formula	space group	system	theory	remark	result	experiment
magnesium palladium arsenide (Mg2Pd3As2)	C2/m, #12	(100) surface, t_film = 9.5 Å	HSE06	doubtful: it includes the strain energy of another functional's geometry	surface formation energy 0.77 J m-2	-
intermetallic BaSr4Ca4	I4/mmm, #139	K(Sr), substitution level 1/12	PBEsol	-	ΔE_sub 0.46 eV	-
intermetallic LaZn2GaAl	-	film, in (100) orientation,, film thickness ca. 10 Å, Miller indices {100} in the underlying tetragonal lattice, In substitution at the outermost Al positions	r2SCAN	-	work function φ 4.00 eV	-
tantalum niobium tungsten sulfide (TaNb2WS8)	Imm2, #44	neutral V(S) (site 1 of 4), 24-atom supercell, referenced to the pure elements	MS-B86bl	doubtful: it includes the strain energy of another functional's geometry	E_f 2.94 eV	-
gamma-cesium lead triiodide (001)	-	t_film = 8.8 Å	LDA	-	valence band maximum below the vacuum level 5.90 eV	CsPbI3 (orthorhombic perovskite, Pnma): ionisation energy 6.25 eV (film, UPS with fitted band onset)
MoRuIrO6	P3m1	-	HSE06	-	calculated band gap Eg 0.00 eV	-
W4Mn	I4/m	(100) surface, 10.3 Å film	r2SCAN+rVV10	-	total magnetic moment per atom 0.57 Bohr magnetons per atom	-
SnGe5Si2	Amm2, #38	-	HSE06	-	calculated largest Eg near the Fermi energy 0.330 eV; calculated E_gap (HOMO-LUMO) 0.330 eV	-
intermetallic Ag9Cu (110)	P4/m, #83	t_film = 13.5 Å	SCAN+rVV10	-	work function φ 4.19 eV	-
Al4AsSb3 (11-20)	P3m1, #156	t_film = 8.5 Å	HSEsol	-	EA 3.67 eV	-
Pb2SeTe	Pmn2_1, #31	-	PBEsol	-	atomic volume 31.1 Å³/atom	-
Na3Ag3Mn3Te5S	P3, #143	far configuration	PBEsol	not the ground state	net μ_spin per cell 30 Bohr magnetons; maximum local spin moment 4.244 Bohr magnetons; pairwise interaction energy ΔE_int (positive = repulsive) -0.035 eV	-
ilmenite cadmium metastannate	R-3, #148	neutral Cd(Sn), 40-atom supercell, referenced to the pure elements	r2SCAN+D3(BJ)	-	E_f 5.38 eV	-
intermetallic Ti3Fe8Pt	P3m1, #156	-	r2SCAN	doubtful	density of electronic states g(E) within roughly 0.4 eV on either side of the Fermi level 0.745 states/eV per atom; spin polarisation in the vicinity of the Fermi level -35.57 %; maximum local spin moment 2.658 Bohr magnetons	-
ferropseudobrookite (iron dititanate)	-	(001) surface, t_film = 20.0 Å	PBEsol	-	work function φ 3.67 eV	-
211 MAX phase Nb2AlC	-	Pb(Al), substitution level 1/8	BEEF-vdW	doubtful: it includes the strain energy of another functional's geometry	ΔE_sub 1.46 eV	-